DFT results

Formula & Symmetry & System & expt. & Functional & Remark & Result \\
\hline
monoclinic ordered W$_{0.75}$Mo$_{0.25}$Se$_{1.75}$Te$_{0.25}$ & Cm & - & - & GFN1-xTB (tight binding) & - & volume per atom 19.0 Å3/atom \\
hexagonal NbAs & P-6m2 & - & NbAs (I41md): volume 17.39 Å³/atom (diffraction) & PBEsol & - & volume per atom 17.1 Å3/atom \\
trigonal ordered Si$_{0.5}$Sn$_{0.5}$ & P3m1 & -1% biaxial strain in the (11-20) plane & - & PBEsol & - & D(E) averaged from about 0.2 eV below to about 0.2 eV above E$_{F}$ 0.179 states/eV per atom; strain energy per atom 1.718 meV atom⁻¹; average in-plane stress (tensile positive) -1.036 GPa \\
trigonal Pb$_{3}$SSe$_{2}$ & P-3m1 & - & - & PBE & - & compression modulus 49 GPa \\
hexagonal Nb$_{3}$VSe$_{6}$ & P6$_{3}$22 & - & - & PET-OMat-S (machine-learned potential) & - & volume per atom 20.4 Å3/atom \\
rock-salt MgS & Fm-3m & +2.25% biaxial strain in the (111) plane, other dimensions held & - & TASK & - & electron effective mass m* 0.39 m_e \\
cubic Sr$_{2}$Ta$_{2}$O$_{7}$ & Fd-3m & - & - & PBE & - & enthalpy of formation -3.02 eV/atom \\
tetragonal ordered InAs$_{0.5}$Sb$_{0.5}$ & P-4m2 & at 4.5 GPa & - & r2SCAN & without LO-TO splitting & top zone-centre optical mode 223 1/cm \\